Computed values

Task: estimate the GGA-PBE result for InAl3NAs3 (space group Cm).
Answer: mean N-site bond distance (CN = 4) 2.255 Å

Task: estimate the LDA result for MnPtSb (space group F-43m).
Answer: average DOS within approximately ±0.2 eV of the Fermi level 0.252 states/eV per atom, average band velocity magnitude at EF 8.031 10⁵ m/s, spin polarization around the Fermi energy 94.57 % and maximum site-projected spin moment 3.772 μB
Measurements on it find an ordered moment of 4.02 μB (half-Heusler, for Mn, spin moment only, XMCD sum rules).

Q: What does PBE+D3(BJ) give for Nb2Mo2Se5Te3 (space group Pm)?
A: The computed bandgap energy is 0.00 eV.

Q: What does r²SCAN give for Hg4STe3 (space group P-4m2) (remark: doubtful: it includes the strain energy of another functional's geometry)?
A: The enthalpy of formation is -0.17 eV/atom.

Q: What does r²SCAN give for In2ClI (space group P4/mmm)?
A: The computed direct gap Eg,dir is 1.038 eV.

Q: What does GGA-PBE give for HfO2 (space group P4_2/nmc) (at p = 2 GPa) (remark: without LO-TO splitting)?
A: The highest optical phonon frequency at Γ is 663 1/cm.
Experimentally, HfO2 (P21/c) at ambient pressure has a highest zone-centre phonon of 773 cm⁻¹ (Raman scattering).

Task: estimate the GFN1-xTB (tight binding) result for BN (space group P-6m2) (+3% biaxial strain in the (0001) plane, other dimensions held) (remark: doubtful).
Answer: harmonic mean of the directional hole effective masses 1.964 m₀

Task: estimate the r²SCAN result for Co2GaAl (space group P4/mmm) (+1% uniaxial strain parallel to [110]).
Answer: computed bandgap energy 0.00 eV

Task: estimate the r2SCAN+D3(BJ) result for NbMo3S7Se (space group Pm) (+3% biaxial strain in the (001) plane).
Answer: average volume per atom 19.4 Å³ per atom

Q: What does AM05 give for Li6PAs (space group P-6m2) (+3% biaxial strain in the (10-10) plane)?
A: The average volume per atom is 16.3 Å³ per atom.

Task: estimate the GGA-PBEsol result for a 2D sheet of GeSb2STe3 (uniaxially strained in-plane by -1.5%, normal to a shortest lattice vector) (remark: doubtful).
Answer: E_vac − E_CBM 4.46 eV

Task: estimate the GGA-PBE result for A15 Mo3Ga (space group Pm-3n) (at p = 3 GPa).
Answer: unit-cell parameter a 4.943 Å, density 9.832 g/cm^3, average nearest-neighbour interatomic distance 2.545 Å, shortest Ga–neighbor distance in the first coordination shell 2.763 Å, distance from gallium to the furthest atom in its first coordination sphere 2.763 Å and volume change -1.279 %
In experiments on Mo3Ga (β-W type, Pm-3n) at ambient pressure, a = 4.943 Å.

Q: What does GFN1-xTB (tight binding) give for GeSi7 (space group I-42m) (constrained to the SnSi7 lattice)?
A: The B0 is 65 GPa.

Task: estimate the vdW-DF-cx result for rock-salt YSe (space group Fm-3m) (at 4 GPa).
Answer: average DOS within approximately ±0.2 eV of the Fermi level 0.464 states/eV per atom and average band velocity magnitude at EF 9.013 10⁵ m/s

Task: estimate the GGA-PBEsol result for LaZn (space group Pm-3m).
Answer: average volume per atom 25.1 Å³ per atom
Measurements on it find a volume of 26.37 Å³/atom (diffraction).

Q: What does GGA-PBE give for Cs5RbBr6 (space group P2/m) (-0.8% uniaxial strain along [100])?
A: The electron band mass is 0.33 m₀.

Q: What does MEAM (force field) give for wurtzite AlN (-2.4% biaxial strain parallel to (0001))?
A: The strain energy Es is 14.39 meV/atom and the average of the two in-plane principal stresses (tension taken as positive) is -9.506 GPa.

Task: estimate the LDA result for Al2NAs (space group Pmn21) (-1% uniaxial strain along [100]).
Answer: average DOS within approximately ±0.2 eV of the Fermi level 0.094 states/eV per atom, strain energy Es 0.793 meV/atom and stress along the uniaxial loading direction (positive for tension) -1.441 GPa

Q: What does GGA-PBEsol give for Sr2TiSnO6 (space group P4/mmm) (at 5 GPa) (remark: doubtful)?
A: The harmonic mean of the directional hole effective masses is 1.058 m₀.

Q: What does GGA-PBE give for a 2D sheet of InTe?
A: The unit-cell parameter a is 4.380 Å, the average nearest-neighbour interatomic distance is 2.855 Å, the vertical height h between the lowest and highest atoms is 5.600 Å, the shortest In–neighbor distance in the first coordination shell is 2.825 Å and the distance from indium to the furthest atom in its first coordination sphere is 2.884 Å.

Q: What does PW91 give for InCuGa2O4 (space group P-6m2) (remark: doubtful: it includes the strain energy of another functional's geometry)?
A: The enthalpy of formation is -1.43 eV/atom.

Task: estimate the r²SCAN result for zinc-blende AlAs (space group F-43m) (-1.5% biaxial strain in the (110) plane).
Answer: strain energy Es 5.272 meV/atom and average of the two in-plane principal stresses (tension taken as positive) -2.479 GPa

Task: estimate the WC result for Zr2Nb3CN4 (space group Immm).
Answer: computed bandgap energy 0.00 eV

Q: What does vdW-DF-C09 give for Zr3Si3N8 (space group R3) (+1.2% biaxial strain parallel to (0001))?
A: The computed direct gap Eg,dir is 2.353 eV.